DFT results

Within HSE06 hybrid DFT, Zn2Mg3O5 (space group R-3m) is found to have a calculated energy band gap of 4.43 eV.
PbFCl-type praseodymium oxide chloride was studied in rSCAN, where its calculated energy band gap equals 0.52 eV.
Within r2SCAN meta-GGA, the Hg2SSe (11-20) surface (space group P3m1) (4.2 Å film) is found to have an ionization potential (IP) of 5.63 eV.
manganese thiophosphate (MnPS3) (space group C2/m) was studied in rev-vdW-DF2, where its a equals 5.994 Å, its unit-cell edge length b equals 10.39 Å and its c-axis length equals 6.696 Å. Experiment gives it a = 6.08 Å (on the paper's own axes).
Within GFN1-xTB (tight binding), ReW2TiS8 (space group Pmm2) (remark: doubtful: it relaxed to a cell whose proportions differ from the given one's by over 8%) is found to have a DOS within ~0.4 eV of EF of 0.493 states/eV per atom.
Ti2ZrC3 (space group P-3m1) was studied in DFT (PBE), where its DOS within ~0.4 eV of EF equals 0.163 states/eV per atom.
Sb6SSe4Te4 (space group Cm) was studied in r2SCAN+D3(BJ), where its hole eff. mass (directional harmonic avg.) equals 0.244 m0.
Within DFT-LDA, the Ga3AsSb2 (100) surface (space group I-4m2) (6.3 Å film) (remark: doubtful: it includes the strain energy of another functional's geometry) is found to have a surface formation energy of 0.70 J/m².
NaCl-type yttrium monophosphide was studied in PET-OMat-S (machine-learned potential), where its G_VRH equals 55.78 GPa, its modulus of elasticity (Hill average) equals 136.3 GPa, its elastic stiffness c11 equals 191.1 GPa, its elastic stiffness c12 equals 26.94 GPa, its elastic stiffness c44 equals 42.88 GPa and its Hill-averaged Poisson ratio equals 0.222.
Within PET-MAD-S 1.6 (machine-learned potential), Be2Na2RbCsF8 (space group P3) is found to have a G_VRH of 9.84 GPa, a modulus of elasticity (Hill average) of 26.57 GPa, a highest Gamma-point phonon wavenumber of the calculated cell of 845.2 cm^-1, a Hill-averaged Poisson ratio of 0.350, an aggregate compressional wave velocity VP of 3.744 km s⁻¹ and a polycrystalline transverse sound velocity of 1.797 km s⁻¹.
Within DFT (PBEsol), the (010) surface of Zr2CSi (space group Pmc21) (5.0 Å film) is found to have a calculated energy band gap of 0.00 eV.
Neutral interstitial Li (Li_{i}) in GeSiO4 (space group P2_1) (24-atom cell, from the pure elements) was studied in DFT (PBEsol), where its formation energy E_f equals -0.52 eV.